{"compound": "ordered Ga0.25In0.75P0.5Sb0.5", "space_group": "R3m, No. 160", "method": "SevenNet-l3i5 (machine-learned potential)", "incompressibility [GPa]": 42}
{"compound": "C", "space_group": "Ia-3", "system": "+1.2% biaxial strain in the (110) plane", "method": "SevenNet-l3i5+D3(BJ) (machine-learned potential)", "energy relative to the unstrained structure [meV atom⁻¹]": 4.133, "mean in-plane stress (negative in compression) [GPa]": 10.03}
{"compound": "RhCo3", "space_group": "Cmmm, No. 65", "method": "MACE-MPA-0 (machine-learned potential)", "lowest q = 0 optical phonon frequency ν_opt (minus sign if imaginary) [1/cm]": 76.98}
{"compound": "beta-silicon nitride", "space_group": "P63/m, No. 176", "system": "under 2.5 GPa", "method": "r2SCAN meta-GGA", "volume per atom [Å³ per atom]": 10.3, "expt.": "Si3N4 (P63/m) at ambient pressure: volume = 10.39 Å³/atom (200 K, diffraction)"}
{"compound": "La3AgSnS7", "space_group": "P63, No. 173", "method": "r2SCAN meta-GGA", "volume per atom [Å³ per atom]": 23.9}
{"compound": "MgZnO2", "space_group": "P3m1", "system": "+4.5% shear strain between [1-100] and [11-20]", "method": "r2SCAN meta-GGA", "lowest q = 0 optical phonon frequency ν_opt (minus sign if imaginary) [1/cm]": 130.7}
{"compound": "KScHf2O6", "space_group": "P4/mmm, No. 123", "method": "r2SCAN meta-GGA", "remark": "doubtful", "hole effective mass (harmonic mean over directions) [m_0]": 1.253}
{"compound": "Ge5Si3", "space_group": "P3m1", "system": "-3.6% uniaxial strain along [0001]", "method": "Tersoff (force field)", "lowest q = 0 optical phonon frequency ν_opt (minus sign if imaginary) [1/cm]": 69.65}
{"compound": "fluorite-type CoSi2", "space_group": "Fm-3m", "method": "GFN1-xTB (tight binding)", "structural energy difference relative to the Cmce form [meV atom⁻¹]": -58.47}
{"compound": "manganese molybdate", "space_group": "Cmmm, No. 65", "system": "under biaxial strain of -0.5% in the (010) plane", "method": "DFT-LDA", "density of states within about 0.2 eV of the Fermi energy [states/eV per atom]": 0.495, "spin polarization near E_F [%]": -44.31, "highest spin moment of any atom [μB]": 2.119, "energy relative to the unstrained structure [meV atom⁻¹]": 1.216, "mean in-plane stress (negative in compression) [GPa]": -3.582}
{"compound": "WNbCN", "space_group": "P4/mmm, No. 123", "method": "DFT (PBEsol)", "incompressibility [GPa]": 357}
{"compound": "germanium monoxide", "space_group": "Cmc21, No. 36", "system": "under 1 GPa", "method": "rev-vdW-DF2", "electron effective mass [m_0]": 0.36}
{"compound": "ordered Si0.5Sn0.5", "space_group": "Cm, No. 8", "system": "under biaxial strain of +2% in the (100) plane", "method": "DFT (PBEsol)", "maximum distance from Si to its first-shell neighbors [angstrom]": 2.739, "lattice strain perpendicular to the (100) planes [%]": -0.936}
{"compound": "Au2Pb", "space_group": "Fd-3m", "method": "DFT (PBEsol)", "lowest q = 0 optical phonon frequency ν_opt (minus sign if imaginary) [1/cm]": -26.40}
{"compound": "yttrium tantalate", "space_group": "P-4m2, No. 115", "method": "DFT (PBE)", "lowest q = 0 optical phonon frequency ν_opt (minus sign if imaginary) [1/cm]": -175.5, "average ε_∞": 5.815, "direction-averaged n(0)": 2.412, "birefringence (n_e − n_o)": -0.282}
{"compound": "Ta3WTiC5", "space_group": "Imm2", "method": "PET-MAD-S 1.6 (machine-learned potential)", "ΔE_f [eV per atom]": -0.64}
{"compound": "YLuAl2O6", "space_group": "P-3m1, No. 164", "system": "under 20 GPa", "method": "DFT (PBE)", "volume per atom [Å³ per atom]": 10.8}
{"compound": "lanthanum lutetium oxide", "space_group": "P3m1, No. 156", "system": "under 16 GPa", "method": "PBE0@PBE", "theoretical electronic band gap [eV]": 6.86, "expt.": "LaLuO3 (Pnma): optical gap = 5.6 eV (at an unstated temperature, on a single crystal)"}
{"compound": "Heusler Ni2VSn", "method": "DFT (PBEsol)", "remark": "doubtful", "density of states within about 0.2 eV of the Fermi energy [states/eV per atom]": 1.059, "highest spin moment of any atom [μB]": 0.001, "spin polarization near E_F [%]": 47.77}
{"compound": "Al4PAs3", "space_group": "Pmm2", "method": "GFN1-xTB (tight binding)", "Debye temperature (elastic) [K]": 352.8}
{"compound": "RuCoNiAl6", "space_group": "P-3m1", "system": "P-3m1 order with 33% unlike pairs", "method": "PET-OMat-S (machine-learned potential)", "ΔE_f [eV per atom]": -0.35}
{"compound": "CuSn5O6", "space_group": "Cm, No. 8", "method": "DFT (PBE)", "average Cu-site bond length (4 nearest neighbors) [angstrom]": 1.968}
{"compound": "FeCo2Pt", "space_group": "Cm", "system": "-1.5% uniaxial strain along [001]", "method": "SevenNet-l3i5 (machine-learned potential)", "volume per atom [Å³ per atom]": 12.3}
{"compound": "InAl5N6", "space_group": "P3m1, No. 156", "method": "AM05", "remark": "doubtful: it includes the strain energy of another functional's geometry", "ΔE_f [eV per atom]": -1.17}